Calculated properties

According to SevenNet-l3i5 (machine-learned potential), Cd5ZnS5Se [P2] (-3% uniaxial strain along [001]) has an average volume per atom of 25.5 Å3/atom.
At the DFT-PBEsol level, monoclinic SnGeSi2O8 [Pm] (-0.75% equibiaxial strain in (001)) shows a lattice parameter a of 4.329 Å, a lattice parameter b of 2.845 Å, a lattice parameter c of 8.963 Å, a crystallographic density Dx of 5.648 g/cm³, an average distance from each atom to its closest neighbor of 1.832 Å and a shortest Si–X distance (X in the first shell) of 1.783 Å.
According to DFT-PBEsol, tetragonal Al2Sc5N7 [I-4m2] has a directionally averaged hole effective mass (harmonic mean) of 5.657 m_e.
According to DFT-PBE, orthorhombic Hf2ZrTiO8 [Pmm2] (remark: doubtful: it includes the strain energy of another functional's geometry) has a formation energy of -3.31 eV per atom.
At the DFT-PBE level, rhombohedral LiTaF6 [R-3] (in the LiPtF6 lattice) shows an average distance from each atom to its closest neighbor of 1.934 Å and an average distance from the Ta site to its 6 nearest neighbors of 1.923 Å.
According to PET-OMat-S (machine-learned potential), tetragonal Cu2Mn2AsSb [P4mm] (remark: not the ground state; without LO-TO splitting) has a highest phonon wavenumber at q = 0 (without LO–TO splitting) of 269 cm^-1.
At the DFT-PBEsol level, tetragonal KEuHfNbO6 [P4/nmm] shows a formation energy of -2.97 eV per atom.
According to r²SCAN+rVV10, monoclinic TaTiSiGe [Pm] (remark: doubtful: it includes the strain energy of another functional's geometry) has a formation energy of -0.49 eV per atom.
According to HSE06@PBE, tetragonal Cd4SnSiO8 [I-4] (uniaxially strained by +1.5% along [001], zero transverse strain) has a calculated band gap of 2.51 eV.
At the DFT-PBEsol level, Ba3Fe2O5Se [P4/mmm] (on the lattice of Ba3Fe2O5Te) shows an average distance from each atom to its closest neighbor of 2.327 Å and an average distance from the Se site to its 22 nearest neighbors of 3.939 Å.
At the DFT-r2SCAN level, trigonal Zr2WMo3N6 [P3m1] (-1% equibiaxial strain in (11-20)) shows a strain component in the direction normal to (11-20) of 0.785 %.
According to DFT-PBEsol, trigonal InBSb2 [P3m1] (remark: without LO-TO splitting) has a highest phonon wavenumber at q = 0 (without LO–TO splitting) of 509 cm^-1.
According to DFT-PBE, cubic PdIn [Pm-3m] has a DOS within ~0.2 eV of EF of 0.389 states/eV per atom and an average Fermi velocity of 9.165 10⁵ m/s.
According to DFT-PBE, a sheet of YCI (+3% uniaxial strain along a shortest lattice vector) has a vacuum work function of 4.37 eV.
According to PET-OMat-S (machine-learned potential), orthorhombic PdCo2 [Immm] has a formation energy of 0.06 eV per atom.
According to DFT-PBE, orthorhombic GeSi2N4 [Imma] (+1.6% equibiaxial strain in (001)) has a lattice parameter a of 5.713 Å, a lattice parameter b of 5.733 Å, a lattice parameter c of 7.876 Å, a crystallographic density Dx of 4.759 g/cm³, an average distance from each atom to its closest neighbor of 1.847 Å and a shortest Si–X distance (X in the first shell) of 1.800 Å.
At the DFT (LDA) level, trigonal GaInSb2 [P3m1] shows an elastic stiffness constant C44 of 21.92 GPa.
At the HSE03 level, a 2D form of Mo2SeS3 (+0.8% in-plane biaxial strain) shows a calculated band gap of 2.07 eV.
According to DFT-PBEsol, monoclinic BiPd [P21/c] has a formation energy of -0.28 eV per atom.
At the DFT (LDA) level, hexagonal B2NP [P-6m2] shows a formation energy of 0.02 eV per atom.
At the DFT-HSE06 level, B1 RbI shows a calculated Eg (direct) of 4.696 eV. Experimentally, RbI (Fm-3m) has a band gap of 5.8 eV.
At the non-SCC DFTB (tight binding) level, α-quartz SiO2 [P3121] shows a frequency of the lowest Γ-point optical mode (negative values denote imaginary frequencies) of 110.7 cm^-1.
According to RPBE, tetragonal In2AlP2Sb [I4mm] has a DOS within ~0.2 eV of EF of 0.333 states/eV per atom.
At the PBE+U level, MgZnO2 [Pmn21] shows an average volume per atom of 12.3 Å3/atom.